When Zn3CoN [P4/mmm, tetragonal] (+2% strain along [001], no Poisson relaxation) is calculated with SCAN+rVV10, the mean density of states in a window of roughly ±0.2 eV centred on E_F is 0.268 states/eV per atom, the spin polarization around the Fermi energy is -21.24 %, the maximum spin magnetic moment on a single atom is 0.899 μB, the E_strain is 4.843 meV/atom and the σ (uniaxial, tension positive) is 6.149 GPa.
We ran MS2 on YZn2GaAl [Imm2, orthorhombic] and found that its mean density of states in a window of roughly ±0.2 eV centred on E_F is 0.192 states/eV per atom.
We ran PBEsol on In3BPSb3 [R3m, rhombohedral] and found that its mean density of states in a window of roughly ±0.2 eV centred on E_F is 0.109 states/eV per atom, its G_H is 24.95 GPa, its modulus of elasticity (Hill average) is 64.88 GPa, its elastic constant C11 is 82.47 GPa, its elastic constant C12 is 36.38 GPa and its elastic constant C13 is 33.99 GPa.
When hcp gold (initially HCP) is calculated with PBEsol, the mean density of states in a window of roughly ±0.2 eV centred on E_F is 0.298 states/eV per atom, the average v_F is 12.89 10⁵ m/s, the direction-averaged ω_p is 8.821 eV, the intraband plasma energy for polarisation parallel to the basal plane is 8.830 eV, the ω_p ∥ c is 8.801 eV and the (ρλ)_avg over directions is 8.297 10⁻¹⁶ Ω m². When Au (Fm-3m) is measured, the plasma energy is 9.1 eV (Drude plasma energy), the plasma energy is 9.02 eV (Drude fit to measurements, epsilon infinity taken as 1) and the plasma energy is 9.1 eV (Drude model parameter).
When MgZr2Rh [P4mm] (at 1.5 GPa) is calculated with optB88-vdW, the mean density of states in a window of roughly ±0.2 eV centred on E_F is 0.508 states/eV per atom and the average v_F is 3.986 10⁵ m/s.
We ran HSE12 on platinum digermanide [Pnnm, orthorhombic] ([001] axis strained uniaxially by +2.4%) and found that its mean density of states in a window of roughly ±0.2 eV centred on E_F is 0.259 states/eV per atom, its E_strain is 4.083 meV/atom and its σ (uniaxial, tension positive) is 2.624 GPa.
When NbFePtPd [I-4m2] is calculated with PBEsol+SOC, the mean density of states in a window of roughly ±0.2 eV centred on E_F is 1.129 states/eV per atom, the maximum spin magnetic moment on a single atom is 2.227 μB and the maximum magnitude of the site-projected orbital moment is 0.086 μB.
When TaVGa [Imma, orthorhombic] (-0.5% (100) biaxial strain) is calculated with r2SCAN, the mean density of states in a window of roughly ±0.2 eV centred on E_F is 0.668 states/eV per atom, the E_strain is 0.819 meV/atom and the average in-plane normal stress (+ tensile, − compressive) is -1.813 GPa.
When InSnSb [P63mc] is calculated with OFR2 (remark: doubtful), the mean density of states in a window of roughly ±0.2 eV centred on E_F is 0.410 states/eV per atom.
When Cr7Ge [Pm-3, cubic] is calculated with r2SCAN, the mean density of states in a window of roughly ±0.2 eV centred on E_F is 0.762 states/eV per atom, the G_H is 116.8 GPa, the modulus of elasticity (Hill average) is 304.5 GPa, the elastic constant C11 is 496.4 GPa, the elastic constant C12 is 138.7 GPa and the elastic constant C44 is 87.27 GPa.
We ran optB88-vdW on VMnAl [I4mm, tetragonal] and found that its mean density of states in a window of roughly ±0.2 eV centred on E_F is 0.947 states/eV per atom and its average v_F is 2.249 10⁵ m/s.
When Y2NS [P6_3/mmc, hexagonal] (at the lattice parameters of Sc2NS) is calculated with r²SCAN-L, the mean density of states in a window of roughly ±0.2 eV centred on E_F is 0.299 states/eV per atom.
When Zr4PdAg [Cmmm, orthorhombic] (at the lattice parameters of Zr4PdCu) is calculated with HSE06, the mean density of states in a window of roughly ±0.2 eV centred on E_F is 0.334 states/eV per atom.
We ran LDA on YZnAs [P-6m2, hexagonal] and found that its mean density of states in a window of roughly ±0.2 eV centred on E_F is 0.148 states/eV per atom.
We ran r2SCAN on TiPd7 [Fm-3m, cubic] (+3% (001) biaxial strain) and found that its mean density of states in a window of roughly ±0.2 eV centred on E_F is 0.948 states/eV per atom, its E_strain is 11.68 meV/atom and its average in-plane normal stress (+ tensile, − compressive) is 4.284 GPa.
We ran optB88-vdW on Ca2CuO3 [Immm] (-1% uniaxial strain along [100]) and found that its mean density of states in a window of roughly ±0.2 eV centred on E_F is 0.120 states/eV per atom.
When ZrMoC2 [R3m, rhombohedral] is calculated with r²SCAN+SOC, the mean density of states in a window of roughly ±0.2 eV centred on E_F is 0.068 states/eV per atom.
We ran PBEsol on TiIrHgAl [F-43m, cubic] and found that its mean density of states in a window of roughly ±0.2 eV centred on E_F is 0.518 states/eV per atom, its average v_F is 2.501 10⁵ m/s, its elastic constant C11 is 165.7 GPa, its elastic constant C12 is 178.6 GPa and its elastic constant C44 is 47.60 GPa.
We ran LDA on Co2Al2Si [P-3m1, trigonal] and found that its mean density of states in a window of roughly ±0.2 eV centred on E_F is 0.587 states/eV per atom.
We ran PBEsol on molybdenum ([001] axis strained uniaxially by -3%) and found that its mean density of states in a window of roughly ±0.2 eV centred on E_F is 0.637 states/eV per atom, its average v_F is 7.994 10⁵ m/s, its direction-averaged ω_p is 8.975 eV, its intraband plasma energy for polarisation parallel to the basal plane is 8.915 eV, its ω_p ∥ c is 9.095 eV and its (ρλ)_avg over directions is 5.700 10⁻¹⁶ Ω m². Experiment gives Mo (Im-3m) a product of resistivity and mean free path of 6.2 10⁻¹⁶ Ω m² (film, 295 K, by Fuchs' model, Fuchs-Sondheimer fit of resistivity against thickness). Experiment gives unstrained Mo (Im-3m) a plasma energy of 5.78 eV (from infrared Drude fit, optical) and a plasma energy of 7.2 eV (295 K, Drude fit).
We ran HSE06 on CaCdAg4 [F-43m, cubic] and found that its mean density of states in a window of roughly ±0.2 eV centred on E_F is 0.445 states/eV per atom.
We ran LDA+SOC on InSn [Pm-3m] and found that its mean density of states in a window of roughly ±0.2 eV centred on E_F is 0.544 states/eV per atom and its average v_F is 12.26 10⁵ m/s.
When LaPt2In2B [P4/mmm, tetragonal] is calculated with HSE06, the mean density of states in a window of roughly ±0.2 eV centred on E_F is 0.469 states/eV per atom.
When ZrTa2Hf3 [P4/mmm, tetragonal] is calculated with PBEsol, the mean density of states in a window of roughly ±0.2 eV centred on E_F is 1.704 states/eV per atom, the G_H is 18.38 GPa, the modulus of elasticity (Hill average) is 52.54 GPa, the elastic constant C11 is 127.2 GPa, the elastic constant C12 is 124.8 GPa and the elastic constant C13 is 119.7 GPa.
When Y2Ir2In [Immm, orthorhombic] is calculated with PBEsol, the mean density of states in a window of roughly ±0.2 eV centred on E_F is 0.665 states/eV per atom, the G_H is 40.81 GPa, the modulus of elasticity (Hill average) is 110.4 GPa, the direction-averaged ω_p is 3.711 eV, the (ρλ)_avg over directions is 15.51 10⁻¹⁶ Ω m² and the Hill-averaged Poisson ratio is 0.353.
When AgSeF6 [Fm-3m, cubic] (at the lattice parameters of AgTeF6) is calculated with HSE06, the mean density of states in a window of roughly ±0.2 eV centred on E_F is 0.262 states/eV per atom.
We ran r²SCAN+SOC on famatinite Cu3SbS4 [I-42m, tetragonal] and found that its mean density of states in a window of roughly ±0.2 eV centred on E_F is 0.146 states/eV per atom.
We ran PBEsol on Hf3VN4 [Pmm2] and found that its mean density of states in a window of roughly ±0.2 eV centred on E_F is 0.452 states/eV per atom, its G_H is 151.9 GPa, its modulus of elasticity (Hill average) is 386.2 GPa, its Hill-averaged Poisson ratio is 0.271, its isotropic aggregate V_P is 6.236 km/s and its polycrystalline transverse sound velocity is 3.494 km/s.
When TaPt2Ag [P4/mmm, tetragonal] (at the lattice parameters of HfPt2Ag) is calculated with mBEEF, the mean density of states in a window of roughly ±0.2 eV centred on E_F is 0.623 states/eV per atom and the average v_F is 4.254 10⁵ m/s.
When SrCaIr2Fe2Si4 [C222, orthorhombic] (at the lattice parameters of SrCaIr2Fe2Ge4) is calculated with MS-B86bl, the mean density of states in a window of roughly ±0.2 eV centred on E_F is 0.617 states/eV per atom.
When YAgAl [P-62m, hexagonal] (at the lattice parameters of YCuAl) is calculated with LDA, the mean density of states in a window of roughly ±0.2 eV centred on E_F is 0.455 states/eV per atom.
When Lu2RuP [Amm2, orthorhombic] (at the lattice parameters of La2RuP) is calculated with LDA (VWN), the mean density of states in a window of roughly ±0.2 eV centred on E_F is 0.599 states/eV per atom and the average v_F is 3.304 10⁵ m/s.